DFT results

We ran GGA-PBEsol on the Pt-Al compound Pt2Al3 [C2/m, monoclinic] and found that its average DOS within approximately ±0.4 eV of the Fermi level is 0.189 states/eV per atom.
We ran r²SCAN on a neutral O self-interstitial in yttrium copper oxide YCu7O12 [Im-3, cubic] (40-atom cell) and found that its average DOS within approximately ±0.4 eV of the Fermi level is 0.348 states/eV per atom.
We ran HSE on a neutral Nb vacancy in LaGe2NbO8 [I-4] (60-atom cell) and found that its calculated width of the largest electronic gap close to EF is 2.435 eV, its calculated gap between the highest occupied and lowest unoccupied levels is 0.274 eV, its net spin magnetic moment per cell is 3 μB and its maximum local spin moment is 0.561 μB.
When the tin platinum sulfide SnPtS4 [C2/m, monoclinic] is calculated with DFT-LDA, the average volume per atom is 19.7 Å³ per atom.
When Pb3Sn3Se2Te4 [Cm] is calculated with TASK (remark: doubtful: the result may owe much to the strain of another method's geometry), the calculated width of the largest electronic gap close to EF is 0.976 eV and the calculated gap between the highest occupied and lowest unoccupied levels is 0.976 eV.
When a P substitutional on N (site 3 of 6) in Nb6WCN6 [Cm, monoclinic] (1 in 12) is calculated with HSE, the average DOS within approximately ±0.4 eV of the Fermi level is 0.070 states/eV per atom.
When a neutral I vacancy in Ba4Se2IBr [P2/m, monoclinic] (32-atom cell, from the pure elements) is calculated with rMS-RPBEl (remark: doubtful: it includes the strain energy of another functional's geometry), the energy of formation is 2.79 eV.
When NaCl-type mercury(II) telluride is calculated with r²SCAN, the a is 6.096 Å, the calculated density is 9.624 g/cm³, the mean distance to the closest neighbouring atom is 3.048 Å and the mean separation ⟨d⟩ between mercury and its 6 closest neighbors is 3.048 Å. Experimentally, HgTe (coloradoite, F-43m) has a density of 8.07 g/cm³ (natural mineral, specific gravity).
When a (010)-oriented surface of magnesium cobalt arsenide MgCoAs [Pnma, orthorhombic] (5.9 Å film) is calculated with PET-OMat-S (machine-learned potential), the surface energy per unit area is 1.03 J m⁻².
When a (11-20)-oriented surface of V2CGe [P6_3/mmc, hexagonal] (5.9 Å film) is calculated with GGA-PBEsol, the electron work function is 4.15 eV.
We ran EAM (force field) on the Ni-Fe compound Ni3Fe [R-3m, rhombohedral] and found that its average volume per atom is 11.1 Å³ per atom. Experimentally, Ni3Fe (Pm-3m) has a volume of 11.14 Å³/atom (diffraction).
When Cd2Hg2ZnSe4S [Cm, monoclinic] is calculated with PBEsol+D3 (remark: doubtful: it includes the strain energy of another functional's geometry), the formation energy from the elements is -0.42 eV atom⁻¹.
When a 2D sheet of zirconium titanium molybdenum selenide Zr2TiMoSe8 [C2/m, monoclinic] (1 layer) is calculated with HSE (remark: doubtful), the electron work function is 5.40 eV.
When Cr substituting for V in Ba2VS4 [P21/m] (1 in 4) is calculated with r²SCAN, the average DOS within approximately ±0.4 eV of the Fermi level is 0.232 states/eV per atom, the DOS spin polarization near EF is 98.99 %, the net spin magnetic moment per cell is 5 μB and the maximum local spin moment is 1.895 μB.
We ran TASK on a (110)-oriented surface of sodium tantalum nitride NaTaN2 [I-42d, tetragonal] (7.5 Å film) and found that its electron affinity (EA) is 1.16 eV.
We ran r²SCAN on a neutral Cr vacancy in Y2CrAgC [P4/mmm] (30-atom cell, from the pure elements) and found that its energy of formation is 2.67 eV.
We ran r2SCAN+D3(BJ)-ATM on a neutral Sc-on-Y antisite (site 1 of 2) in Y2ScInN4 [Pmm2] (32-atom cell, from the pure elements) and found that its energy of formation is -0.26 eV.
We ran OFR2 on MoPt2-type WPt2 and found that its average DOS within approximately ±0.4 eV of the Fermi level is 0.518 states/eV per atom.
We ran PET-OMAD-S (machine-learned potential) on the titanium niobium gallium carbide TiNbGaC [P-6m2, hexagonal] and found that its elastic stiffness constant C44 is 117.2 GPa and its Poisson's ratio (Voigt–Reuss–Hill average) is 0.223.
When a (11-20)-oriented surface of Ru-Pt-Al compound Ru3PtAl4 [R-3m, rhombohedral] (4.2 Å film) is calculated with PBEsol+DMFT, the largest lasting magnetic moment of any d shell in the paramagnetic regime is 0.286 μB, the largest equal-time local magnetic moment of any d shell is 1.451 μB and the quasiparticle mass renormalisation is 1.289.
When the barium iron zinc oxide Ba3Fe2ZnO9 [P-3m1, trigonal] is calculated with HSE, the magnetization M is 0.40 Bohr magnetons per atom.
We ran PBEsol+DMFT on the Fe-Al compound Fe8Al [I4/mmm, tetragonal] and found that its largest lasting magnetic moment of any d shell in the paramagnetic regime is 2.029 μB and its largest equal-time local magnetic moment of any d shell is 2.472 μB.
We ran PBEsol+DMFT on MnCr2B4 [Immm] and found that its largest lasting magnetic moment of any d shell in the paramagnetic regime is 1.072 μB, its largest equal-time local magnetic moment of any d shell is 2.133 μB and its quasiparticle mass renormalisation is 2.139.
We ran optB88-vdW on a 2D sheet of BiAsSe3 [R3m, rhombohedral] (2 layers) and found that its calculated direct gap Eg,dir is 0.548 eV.